Calculated properties

When K2InBiBr6 [R3] is calculated with HSE06 hybrid DFT, the computed largest gap near EF is 2.470 eV and the computed highest occupied to lowest unoccupied eigenvalue gap is 2.470 eV.

We ran HSE06 hybrid DFT on Sn at the Al position (Sn_Al) in AlNbO4 (aluminum niobium oxide) [P2/c] (substitution level 1/8) and found that its computed largest gap near EF is 4.409 eV and its computed highest occupied to lowest unoccupied eigenvalue gap is 0.000 eV.

We ran r2SCAN meta-GGA on a neutral K vacancy (site 2 of 2) in K3CoN6O12 [Fm-3] (44-atom cell) and found that its computed largest gap near EF is 2.998 eV and its computed highest occupied to lowest unoccupied eigenvalue gap is 0.000 eV.

We ran HSE06 hybrid DFT on ordered Mg0.25Hg0.75Te [P-43m] and found that its computed largest gap near EF is 0.795 eV and its computed highest occupied to lowest unoccupied eigenvalue gap is 0.795 eV.

We ran r2SCAN meta-GGA on Cd at the Ga position (Cd_Ga) (4-fold site) in Ga2Al4N3P3 [Cm] (substitution level 1/4) and found that its computed largest gap near EF is 0.201 eV and its computed highest occupied to lowest unoccupied eigenvalue gap is 0.000 eV.

As measured, InTe (I4/mcm) has a band gap of 0.4 eV (tetragonal TlSe-type, 77 K, scanning tunnelling spectroscopy). When tetragonal InTe [I4/mcm] is calculated with B1WC (remark: doubtful), the computed largest gap near EF is 0.630 eV and the computed highest occupied to lowest unoccupied eigenvalue gap is 0.630 eV.

We ran HSE06 hybrid DFT on Cd3Zn4Te7 (cadmium zinc telluride) [P1] and found that its computed largest gap near EF is 1.797 eV and its computed highest occupied to lowest unoccupied eigenvalue gap is 1.797 eV.

When CuH6N2Br [C2/c] is calculated with HSE06+D3(BJ), the computed largest gap near EF is 3.540 eV and the computed highest occupied to lowest unoccupied eigenvalue gap is 3.540 eV.

As measured, undoped ScNbO4 (monoclinic wolframite-type, P2/c) has a band gap of 4.8 eV (powder, UV-vis diffuse reflectance). We ran DFT-LDA on Ta at the Nb position (Ta_Nb) in ScNbO4 (scandium niobium oxide) [Pnc2] (substitution level 1/8) and found that its computed largest gap near EF is 3.240 eV and its computed highest occupied to lowest unoccupied eigenvalue gap is 3.240 eV.

We ran N12 on a neutral As vacancy (V_As) (next to 3 Al and 1 Ga) in GaAl5As6 (gallium aluminum arsenide) [P2] (calculated in a cell of 24 atoms) and found that its computed largest gap near EF is 0.343 eV and its computed highest occupied to lowest unoccupied eigenvalue gap is 0.000 eV.

When Sn2Si5CGe6 [P1] is calculated with OFR2, the computed largest gap near EF is 0.517 eV and the computed highest occupied to lowest unoccupied eigenvalue gap is 0.517 eV.

When a neutral Ta-on-In antisite in InTaO4 [Pnc2] (24-atom cell) is calculated with DFT (PBEsol) (remark: doubtful: the moment doesn't fit the electron count, so bands are partly filled on this k-mesh), the computed largest gap near EF is 3.425 eV and the computed highest occupied to lowest unoccupied eigenvalue gap is 0.000 eV.